Crystal	Space group	experiment	Theory	V/N [Å³/atom]
Ba2BiAlO6	Fm-3m	-	r2SCAN+rVV10	13.3
Er2Ni2I	R-3m	-	DFT (r2SCAN)	22.7
FeCo3Ni2	Pmm2	-	DFT-PBE	11.0
anhydrous lithium hydroxide	P4/nmm	volume 9.08 Å³/atom (diffraction)	DFT (r2SCAN)	8.8